Calculated properties

Crystal, Symmetry, Case, Theory, Incompressibility [GPa], expt.
CeMgF6, No. 84, -, r2SCAN+U, 68, -
PaO2F, Fm-3m, -, r2SCAN meta-GGA, 282, -
Nd3Au3Sb4, No. 220, -, r2SCAN+rVV10, 87, -
GdMgCu2, No. 225, -, r2SCAN meta-GGA, 73, -
ZrOsSi, No. 189, ISPIN = 1, r2SCAN meta-GGA, 225, -
high-temperature hexagonal barium monoaluminate, -, -, r2SCAN meta-GGA, 94, -
LaPtP, No. 194, ISPIN = 1, r2SCAN meta-GGA, 122, -
Sr2AlSbO6, Fm-3m, -, DFT (PBE), 155, -
K2SnAs2, No. 72, -, r2SCAN+rVV10, 23, -
CrMn, No. 227, -, r2SCAN meta-GGA, 88, -
LuTi4C5, No. 166, -, r2SCAN meta-GGA, 231, -
LiLuPb, No. 216, -, r2SCAN meta-GGA, 51, -
cubic Laves phase ZrMn2, -, ISPIN = 1, DFT (PBE), 196, "ZrMn2 (P63/mmc): bulk modulus 150 GPa (powder, high-pressure X-ray diffraction)"
Li2HfCl4F2, No. 139, -, r2SCAN+rVV10, 24, -
ZrVAs, No. 139, -, r2SCAN meta-GGA, 164, -
Ni3Sn-type cerium trialuminide, -, -, DFT (PBE), 68, bulk modulus 46 GPa
Yb7Pb3H2, I4/mmm, -, r2SCAN meta-GGA, 41, -
A15 V3Sb, -, -, DFT (PBE), 174, -
AgMgVO4, No. 148, -, r2SCAN meta-GGA, 90, -
SrIr2Ge2, No. 139, -, r2SCAN meta-GGA, 105, -
WMoC, No. 29, -, r2SCAN meta-GGA, 330, -
cadmium(II) oxide, No. 194, -, r2SCAN+rVV10, 124, CdO (Fm-3m): bulk modulus 140 GPa
LiTcIr2, No. 187, -, r2SCAN meta-GGA, 186, -
Ti2CoNi, No. 225, -, r2SCAN meta-GGA, 160, -